compound; symmetry; system; method; remark; result; expt.
orthorhombic AgHS; #40; -; r2SCAN meta-GGA; -; "lattice constant a 6.039 Å; lattice constant b 6.260 Å; lattice constant c 5.660 Å; density 4.375 g/cm³; mean distance to the nearest neighbour 1.743 Å; shortest distance between two atoms 1.346 Å"; -
hexagonal CaGeZn; #194; -; vdW-DF3-opt1; -; density of states within about 0.2 eV of the Fermi level 0.250 states/eV per atom; -
orthorhombic Co₅V; #65; -; DFT (PBEsol); doubtful; magnetic moment 0.8 μB per atom; -
monoclinic Sn₂SrZn₂; #11; (100)-oriented surface, 18.7-Å-thick slab; r2SCAN meta-GGA; -; density of states within about 0.2 eV of the Fermi level 0.246 states/eV per atom; -
tetragonal NbRu₃TaTi; #99; (110)-oriented surface, 6.5-Å-thick slab; HSE06 hybrid DFT; -; calculated band gap 0.0 eV; -
HfTi2Ga2; P4/mbm; -; PET-MAD-S 1.6 (machine-learned potential); -; formation energy -0.5 eV per atom; -
monoclinic Cl₄NaOTa; #12; -; MACE-MPA-0+D3(BJ) (machine-learned potential); -; formation energy -2.0 eV per atom; -
tetragonal B₂Nb₃; #127; (101)-oriented surface, 4.3-Å-thick slab; r2SCAN meta-GGA; -; calculated band gap 0.0 eV; bulk B2Nb3 (P4/mbm): band gap 0 eV (metallic, no gap)
V4Pd4AgAu3; C2; -; WC; -; magnetic moment 0.0 μB per atom; -
orthorhombic Cu₂F₄O₄PbSr₃; #38; -; DFT (PBEsol); -; volume 14 Å³ per atom; -
rhombohedral Sb2Te3; R-3m; Co substituting for Sb, 1 in 14; HSE06 hybrid DFT; doubtful: it includes the strain energy of another functional's geometry; substitution energy 0.4 eV; -
9R Li; R-3m; (0001) surface, 14.9 Å film; HSE06 hybrid DFT; -; calculated band gap 0.0 eV; bulk Li (R-3m): band gap 0 eV (a metal, no gap)
monoclinic Cu₂GeHgSe₃Te; #8; substitutional Sb impurity at the Ge site (Sb(Ge)), substituted fraction x = 1/4; vdW-DF3-opt2; -; density of states within about 0.4 eV of the Fermi level 0.205 states/eV per atom; -
S₃SeSnTi; -; 2D sheet; r2SCAN meta-GGA; doubtful; electron affinity 6.4 eV; -
orthorhombic AsHgSbSr₂; #36; -; MACE-MPA-0 (machine-learned potential); -; lowest optical phonon at the zone centre (negative if imaginary) 39.16 cm⁻¹; -
orthorhombic CCrMo; #46; -; SevenNet-l3i5 (machine-learned potential); -; volume 11 Å³ per atom; -